DFT results

Q: What does r²SCAN+U give for CuHg2NiF8 (P-1)?
A: The cell volume per atom is 13.1 Å³ per atom.

Q: What does DFT (r2SCAN) give for orthorhombic Mg2Fe3Ge4 (Fmmm)?
A: The cell volume per atom is 15.7 Å³ per atom.

Q: What does DFT (r2SCAN) give for Mg2MoO4(SeO3) (P21)?
A: The cell volume per atom is 13.8 Å³ per atom.

Q: What does DFT (r2SCAN) give for tetragonal PdPt7Bi2Sb2 (I4/mmm)?
A: The cell volume per atom is 20.9 Å³ per atom.

Task: estimate the DFT (r2SCAN) result for orthorhombic FeNi3 (Pnma).
Answer: cell volume per atom 10.9 Å³ per atom
When FeNi3 (Pm-3m) is measured, the volume is 11.14 Å³/atom (diffraction).

Task: estimate the r²SCAN+U result for monoclinic SrCoNpO5 (C2/c).
Answer: cell volume per atom 15.2 Å³ per atom

Task: estimate the DFT (r2SCAN) result for cubic MgPtTe (F-43m).
Answer: cell volume per atom 21.4 Å³ per atom

Q: What does DFT (r2SCAN) give for tetragonal Ti4CuZn3 (P4/mmm)?
A: The cell volume per atom is 15.1 Å³ per atom.

Q: What does r²SCAN+rVV10 give for Ba4TeSeI2 (P2/m)?
A: The cell volume per atom is 40.5 Å³ per atom.

Task: estimate the DFT (r2SCAN) result for monoclinic AuGaSi (C2/m).
Answer: cell volume per atom 18.2 Å³ per atom

Task: estimate the r²SCAN+rVV10 result for cubic MnAl2Te4 (Fd-3m).
Answer: cell volume per atom 27.9 Å³ per atom

Task: estimate the r²SCAN+U result for triclinic Mn3Cr3Nb2O16 (P1).
Answer: cell volume per atom 11.1 Å³ per atom

Q: What does DFT (r2SCAN) give for BaIr2Zn2B (P4/mmm)?
A: The cell volume per atom is 17.6 Å³ per atom.

Task: estimate the r²SCAN+rVV10 result for monoclinic C10H14O2 (P2_1/c).
Answer: cell volume per atom 8.3 Å³ per atom

Q: What does DFT (r2SCAN) give for LaHg2 (P6/mmm)?
A: The cell volume per atom is 26.5 Å³ per atom.
Measurements on LaHg2 (P6/mmm) find a volume of 25.83 Å³/atom (diffraction).

Task: estimate the DFT (r2SCAN) result for CrMn5 (Cmmm).
Answer: cell volume per atom 14.7 Å³ per atom

Task: estimate the DFT (r2SCAN) result for orthorhombic La2RuPd (Amm2).
Answer: cell volume per atom 24.4 Å³ per atom

Task: estimate the DFT (r2SCAN) result for tetragonal Sr2Cu3Ga5 (P-4m2).
Answer: cell volume per atom 19.4 Å³ per atom

Task: estimate the r²SCAN+U result for monoclinic SrEu2NpO6 (C2/m).
Answer: cell volume per atom 16.2 Å³ per atom

Task: estimate the DFT (r2SCAN) result for TiMoZn2 (P4/mmm).
Answer: cell volume per atom 14.6 Å³ per atom

Task: estimate the DFT (r2SCAN) result for tetragonal LaCoPdSi2 (I-4m2).
Answer: cell volume per atom 17.4 Å³ per atom

Q: What does DFT (r2SCAN) give for monoclinic CsRb2EuF6 (C2/m)?
A: The cell volume per atom is 23.1 Å³ per atom.

Task: estimate the DFT (r2SCAN) result for elpasolite Cs2KYbF6.
Answer: cell volume per atom 20.6 Å³ per atom

Task: estimate the r²SCAN+rVV10 result for orthorhombic rubidium tetrathiophosphate (Pnma).
Answer: cell volume per atom 29.1 Å³ per atom